[DFT-r2SCAN] MgSc2Ru4Al (P4/mmm, no. 123), Si replacing Al (SiAl), 1-in-4 replacement: a-axis lattice constant = 4.397 Å, cell length c = 6.246 Å, average distance from the impurity site to the 8 nearest atoms = 2.594 Å, lattice volume change on a per-atom basis = -0.484 %
[r2SCAN+rVV10] 1T-HfTe2, Mg replacing Hf (MgHf), Mg doping level: 11.1%: a-axis lattice constant = 3.978 Å, cell length c = 6.700 Å, average distance from the impurity site to the 6 nearest atoms = 2.927 Å, lattice volume change on a per-atom basis = -0.687 %
[DFT-r2SCAN] A-type Y2O3 (P-3m1, no. 164), F replacing O (FO) (6-fold site), 1-in-18 replacement: a-axis lattice constant = 3.692 Å, cell length c = 5.769 Å, average distance from the impurity site to the 6 nearest atoms = 2.674 Å, lattice volume change on a per-atom basis = 0.638 %
[DFT-r2SCAN] MgZn3S4 (P-43m), Bi substituting for S, 1 in 16: a-axis lattice constant = 5.517 Å, average distance from the impurity site to the 4 nearest atoms = 2.676 Å, lattice volume change on a per-atom basis = 3.272 %
[DFT-HSE06] Mg2WO5 (Cmcm, no. 63): a-axis lattice constant = 3.787 Å, cell length b = 10.10 Å, cell length c = 10.02 Å
[rev-vdW-DF2] W2S3Se (Cm): a-axis lattice constant = 12.73 Å, cell length b = 3.205 Å, cell length c = 5.546 Å, volumetric mass density = 8.052 g/cm^3, average nearest-neighbor distance = 2.436 Å, conventional unit cell angle β = 98.23 deg
[DFT-r2SCAN] Nb5Cu4Si4 (I4/m), Pb substituting for Si, 1 in 12: a-axis lattice constant = 10.25 Å, cell length c = 3.625 Å, average distance from the impurity site to the 9 nearest atoms = 2.719 Å, lattice volume change on a per-atom basis = 2.348 %
[DFT-r2SCAN] Ca6SnO8 (Fm-3m, no. 225): a-axis lattice constant = 9.549 Å
[DFT-r2SCAN] Sr2ScRuO6 (C2/m) (remark: not the ground state): a-axis lattice constant = 9.745 Å, cell length b = 5.626 Å, cell length c = 5.672 Å [experiment: b = 5.627 Å (powder, combined neutron and synchrotron X-ray Rietveld refinement, on the paper's own axes)]
[DFT-r2SCAN] Ti3C2As (P63/mmc, no. 194), B replacing C (BC), 1-in-16 replacement: a-axis lattice constant = 3.163 Å, cell length c = 16.96 Å, average distance from the impurity site to the 6 nearest atoms = 2.210 Å, lattice volume change on a per-atom basis = 0.499 %
[DFT-r2SCAN] Ga6P2AsSb3 (P1, no. 1): a-axis lattice constant = 4.104 Å, cell length b = 6.776 Å, cell length c = 10.85 Å
[DFT-r2SCAN] delafossite PdCoO2 (R-3m), Pt substituting for Pd, 25% Pt: a-axis lattice constant = 2.825 Å, cell length c = 17.77 Å, average distance from the impurity site to the 2 nearest atoms = 1.992 Å, lattice volume change on a per-atom basis = 0.064 %
[DFT-r2SCAN] ScNb2Al (P4/mmm, no. 123), Ti replacing Sc (TiSc), 1-in-8 replacement: a-axis lattice constant = 3.998 Å, cell length c = 4.562 Å, average distance from the impurity site to the 12 nearest atoms = 2.926 Å, lattice volume change on a per-atom basis = -0.950 %
[DFT-PBEsol] MnFe2Ga (Fm-3m, no. 225) (remark: not the ground state): a-axis lattice constant = 5.612 Å, volumetric mass density = 8.880 g/cm^3, average nearest-neighbor distance = 2.430 Å, minimum interatomic distance = 2.430 Å
[DFT-r2SCAN] Ti6Pb2O (P-3m1): a-axis lattice constant = 5.982 Å, cell length c = 4.818 Å, volumetric mass density = 7.981 g/cm^3, average nearest-neighbor distance = 2.301 Å, average nearest-neighbor distance for titanium atoms = 2.107 Å
[DFT-r2SCAN] Rh5GaS8 (F222, no. 22), N replacing S (NS) (next to 1 Ga and 3 Rh), 1-in-16 replacement: a-axis lattice constant = 9.316 Å, cell length b = 10.01 Å, cell length c = 10.02 Å, average distance from the impurity site to the 4 nearest atoms = 2.122 Å, lattice volume change on a per-atom basis = -2.836 %
[DFT-PBEsol] Ge7S2Se4Te (Cm, no. 8): a-axis lattice constant = 6.777 Å, cell length b = 3.913 Å, cell length c = 23.06 Å
[DFT-PBEsol] Ca3Cu4 (R-3, no. 148): a-axis lattice constant = 13.55 Å, cell length c = 5.325 Å
[DFT-r2SCAN] Ni3CuAl4 (Pmmm, no. 47), Zn replacing Al (ZnAl) (next to 8 Ni), 1-in-16 replacement: a-axis lattice constant = 2.901 Å, cell length b = 4.065 Å, cell length c = 8.135 Å, average distance from the impurity site to the 8 nearest atoms = 2.531 Å, lattice volume change on a per-atom basis = -0.062 %
[DFT-r2SCAN] SrSc2Te4 (P21/m, no. 11), Ba replacing Sr (BaSr), 1-in-4 replacement: a-axis lattice constant = 4.296 Å, cell length b = 14.70 Å, cell length c = 7.312 Å, average distance from the impurity site to the 6 nearest atoms = 3.428 Å, lattice volume change on a per-atom basis = 0.997 %
[DFT-r2SCAN] Cd7S5Se2 (I-4m2), Br substituting for Se, 1 in 4: a-axis lattice constant = 4.233 Å, cell length c = 42.03 Å, average distance from the impurity site to the 4 nearest atoms = 2.871 Å, lattice volume change on a per-atom basis = 2.157 %
[DFT-r2SCAN] Rb2VMnF6 (Fm-3m, no. 225), Ti replacing vanadium (Ti_V), 1-in-4 replacement: a-axis lattice constant = 8.416 Å, average distance from the impurity site to the 6 nearest atoms = 2.104 Å, lattice volume change on a per-atom basis = 0.546 %
[DFT-r2SCAN] Ba3Ta4O12 (Im-3m), Sb substituting for Ta, 1 in 8: a-axis lattice constant = 8.183 Å, average distance from the impurity site to the 6 nearest atoms = 2.205 Å, lattice volume change on a per-atom basis = 3.469 %
[DFT-r2SCAN] Ta4AlC3 (P63/mmc, no. 194), Pb replacing Al (PbAl), Pb doping level: 12.5%: a-axis lattice constant = 3.132 Å, cell length c = 24.27 Å, average distance from the impurity site to the 12 nearest atoms = 3.043 Å, lattice volume change on a per-atom basis = 0.797 %